First-principles data

According to r2SCAN, MoSn2 (space group P6222) has a net moment of 0.00 μB per atom.
According to r²SCAN+rVV10, C2TaZr(100) surface (space group I41/amd) has a surface energy of 1.90 J/m².
At the r2SCAN level, the B interstitial in Gd2O7Si2 (space group P21/c) (remark: may include the filling of a band, with the framework broken) shows a binding energy of one added B atom of -3.24 eV.
At the r2SCAN level, Mg18Zn8TiO27 (space group R-3m) shows a volume of 9.5 Å³ per atom.
According to r²SCAN+rVV10, C6F26IrO6Sb4V (space group P1) (remark: the magnetic order is undecided) has a net moment of 0.05 μB per atom.
At the r2SCAN level, Nb7O32Si8V (space group Cm) (remark: the magnetic order is undecided) shows a largest atomic moment of 1.60 μB and a magnetisation of 0.00 T.
According to r²SCAN+rVV10, O3TbV (space group Pnma) (remark: 4f moments left out) has a largest atomic moment of 1.46 μB, a magnetisation of 0.00 T and a lead of parallel spins over the best other order of -10 meV per magnetic atom. Experimentally, O3TbV (Pnma) has an ordered moment of 7.89 μB (single crystal, for Tb, 9.5 K, single-crystal neutron diffraction).
According to r²SCAN+rVV10, SbSc3Te2(100) surface (space group Cmcm) has a work function of 3.48 eV.
According to an optimally tuned hybrid (PBE-based), ordered InTe0.5S2.5 (space group P1) has a tuned share of exact exchange at short range of 28.6 % and a spread of the Wannier function that it's tuned on of 2.15 Å².
At the r2SCAN level, SnTeZr (space group P4/nmm) shows a net moment of 0.00 μB per atom.
According to r²SCAN+U, Cu8NaO16Sr7 (space group I4/mmm) has a largest atomic moment of 0.49 μB, a magnetisation of 0.00 T, a size of the spin polarisation at Fermi level of 0.00 % and a lead of parallel spins over the best other order of -86 meV per magnetic atom.
At the HSE06+D3 level, AlSe (space group P63/mmc) shows a computed least direct gap of 3.05 eV, a computed band gap with spin-orbit coupling of 1.60 eV, a density of 3.69 g/cm³ and an energy above competing phases of 40 meV/atom.
At the HSE06 level, GaAlTe3 (space group Cc) shows a computed band gap of 1.70 eV.
According to HSE06, Cu7LaO12 (space group Im-3) has a largest atomic moment of 1.04 μB, a magnetisation of 0.00 T and a lead of parallel spins over the best other order of -203 meV per magnetic atom.
According to r2SCAN, B2Ca2O7Si (space group P-421m) has an energy of a vacancy of O in a face of 5.51 eV.
According to r2SCAN, Ca6MoO8(100) surface (space group Fm-3m) has a surface energy of 0.80 J/m².
According to r²SCAN+rVV10, GeK2Te4 (space group P21/c) has an energy of formation of -0.65 eV per atom.
According to r²SCAN+rVV10, Ba2SiS4 (space group Pnma) has a bulk modulus of 42 GPa.
According to r2SCAN, the (10-14) surface of Sc2SiS (space group R-3m) has an adsorption energy of whole NH3 in r2SCAN of -0.97 eV.
At the r2SCAN level, BiNi2Y5 (space group I4/mcm) shows an energy of formation of -0.48 eV per atom.
At the r2SCAN level, Cu3O12Ru4(411) surface (space group Im-3) shows a surface energy of 1.59 J/m².
According to r2SCAN, η-NTi4Zn2(111) surface has a surface energy of 2.00 J/m².
At the r²SCAN with spin-orbit coupling level, Al8AsIn24P31 (space group R3m) shows a split-off energy of the valence edge in r2SCAN of 0.105 eV, a spin splitting at the valence edge in r2SCAN of 0.000 meV, a linear coefficient of the valence edge's spin splitting in r2SCAN of 0.01 eV Å, a share of Rashba's pattern in the valence edge's spins in r2SCAN of 0.00 % and a spin splitting at the conduction edge in r2SCAN of 0.000 meV.
According to r2SCAN, Mo2O4Zn(101) surface (space group Ima2) has a surface energy of 1.48 J/m².